## Sn2ZrHfO6 (Pmm2)
DFT-r2SCAN results
volume: 14.2 Å³/atom

## rutile-type CaBr2 (P42/mnm), -2% uniaxial strain along [110]
DFT-PBE results
volume: 34.2 Å³/atom
expt.: unstrained CaBr2 (Pnnm): volume = 32.74 Å³/atom (diffraction)

## NbRuCoAl (P4mm), +1% uniaxial strain parallel to [001]
DFT-PBEsol results
volume: 13.6 Å³/atom

## SiSn (Cm), -1.5% isotropic strain within the (001) plane
DFT-PBEsol results
volume: 26.1 Å³/atom